In2Ga3Sb2As3 [Imm2]
functional: PET-OMAD-S (machine-learned potential)
lowest optical phonon at the zone centre (negative if imaginary): 33.65 cm⁻¹

MgCd₂ZnS₄ [Pm]
functional: PET-OMat-S (machine-learned potential)
remark: without LO-TO splitting
highest zone-center phonon frequency: 323 cm⁻¹

WMoS₃Se [P3m1], +1.6% biaxial strain in the (0001) plane, other dimensions held
functional: HSE06@PBE
calculated band gap: 0.7 eV

HfSi₄C₅ [R3m]
functional: PET-MAD-S 1.6 (machine-learned potential)
volume: 11 Å³ per atom

Mn2CoNiGe2 [P-6m2], -1% biaxial strain in the (0001) plane
functional: rev-vdW-DF2
volume: 12 Å³ per atom

Sc₂InN₃ [P3̄m1], +2% biaxial strain in the (10-10) plane
functional: DFT (LDA)
hole mass (harmonic mean over directions): 0.415 m_e

Ga₈P₇Sb [Cm], +4.5% uniaxial strain along [010], other dimensions held
functional: DFT (PBE)
remark: doubtful: the gap is so narrow that the bands may be inverted
mean electron effective mass: 0.13 electron masses

BaHgPb [C2/m], +3% biaxial strain in the (001) plane
functional: DFT (r2SCAN)
longest distance from Pb to its first shell of neighbours: 3.351 Å
strain normal to the (001) plane: -1.435 %

Cd₇S₃Se₂Te₂ [Imm2], +1% biaxial strain in the (010) plane
functional: DFT (PBE)
longest distance from S to its first shell of neighbours: 2.635 Å
strain normal to the (010) plane: -0.884 %

Ta₆C₂N [P312], -0.75% biaxial strain in the (0001) plane
functional: DFT (r2SCAN)
density of states within about 0.2 eV of the Fermi level: 0.289 states/eV per atom

La₂Au₄AgPb [R3̄m], -3% biaxial strain in the (10-10) plane
functional: DFT (PBE)
strain normal to the (10-10) plane: 5.569 %

CaPt₅ [P6/mmm], +2% biaxial strain in the (11-20) plane
functional: DFT (PBEsol)
lattice constant a: 5.373 Å
lattice constant c: 4.460 Å
density: 15.40 g/cm³
mean distance to the nearest neighbour: 2.727 Å
shortest distance from Pt to its first shell of neighbours: 2.615 Å
longest distance from Pt to its first shell of neighbours: 2.721 Å
experiment: unstrained CaPt5 (P6/mmm): a = 5.322, c = 4.368 Å

PtS [P4₂/mmc], -2% biaxial strain in the (001) plane
functional: SevenNet-0 (machine-learned potential)
lowest optical phonon at the zone centre (negative if imaginary): 67.77 cm⁻¹

K₆MnTe₄ [P6₃mc], spins alternating (0001) planes
functional: SCAN
largest spin moment on one atom: 4.236 μB

SrCoNO₂ [P4/mmm], +1.6% uniaxial strain along [110]
functional: DFT (PBEsol)
remark: doubtful
spin polarisation near the Fermi level: -38.80 %
largest spin moment on one atom: 0.372 μB

rhombohedral perovskite CsGeBr₃
functional: MACE-MPA-0 (machine-learned potential)
shear modulus (Hill average): 6.13 GPa
Young's modulus (Hill average): 15.02 GPa
elastic constant C11: 18.35 GPa
elastic constant C12: 5.39 GPa
elastic constant C13: 5.47 GPa
elastic constant C33: 13.42 GPa

CrPI [P6̄m2]
functional: DFT (LDA)
density of states within about 0.2 eV of the Fermi level: 0.620 states/eV per atom
spin polarisation near the Fermi level: 61.12 %
largest spin moment on one atom: 3.709 μB

BaLaRu₂O₆ [Fm3̄m]
functional: DFT (PBE)
lattice constant a: 8.022 Å
density: 7.390 g/cm³
mean distance to the nearest neighbour: 2.172 Å

Mn2InO4 [Fd-3m]
functional: DFT (r2SCAN)
net magnetic moment: 1.3 μB per atom

PtAg3 [Cmmm]
functional: PET-MAD-S 1.6 (machine-learned potential)
volume: 17 Å³ per atom

ZnSnPb₂O₄ [I4mm]
functional: rev-vdW-DF2
volume: 19 Å³ per atom

CsBrF [I4/mmm]
functional: SevenNet-l3i5 (machine-learned potential)
volume: 33 Å³ per atom

SbTaO₄ [Cmmm]
functional: MACE-MPA-0 (machine-learned potential)
lowest optical phonon at the zone centre (negative if imaginary): -133.2 cm⁻¹

Al₃Ag [Pm3̄m]
functional: MACE-MPA-0 (machine-learned potential)
longitudinal speed of sound in a polycrystal: 4.454 km/s
transverse speed of sound in a polycrystal: 1.536 km/s
elastic Debye temperature: 203.5 K

rock-salt TiN [Fm3̄m], -0.75% biaxial strain in the (001) plane
functional: DFT (PBEsol)
lowest optical phonon at the zone centre (negative if imaginary): 524.6 cm⁻¹

HfGeO₄ [I4₁/a], -1.5% biaxial strain in the (001) plane
functional: PET-OMAD-S+D3(BJ) (machine-learned potential)
energy relative to the unstrained cell: 7.224 meV/atom
mean in-plane stress, positive in tension: -7.768 GPa

SnSiO₄ [Cmmm], +1% biaxial strain in the (010) plane, other dimensions held
functional: GW (G₀W₀@LDA)
calculated band gap: 3.9 eV

FeGa₂S₄, sheet, +1.5% biaxial strain in its plane
functional: PBE+rVV10L
net magnetic moment: 0.6 μB per atom

Li2TaNbO6 [R-3]
functional: DFT (r2SCAN)
remark: doubtful: it includes the strain energy of another functional's geometry
formation energy: -2.8 eV per atom

Al₂NP [P3m1], -1.2% biaxial strain in the (0001) plane
functional: DFT (PBE)
energy relative to the unstrained cell: 3.224 meV/atom
mean in-plane stress, positive in tension: -2.740 GPa

Co₅AgCu₂ [Pm]
functional: MACE-MPA-0 (machine-learned potential)
volume: 12 Å³ per atom

C54 TiSi₂, +2% uniaxial strain along [010], other dimensions held
functional: PET-OMat-S (machine-learned potential)
energy relative to the unstrained cell: 4.157 meV/atom
uniaxial stress, positive in tension: 4.646 GPa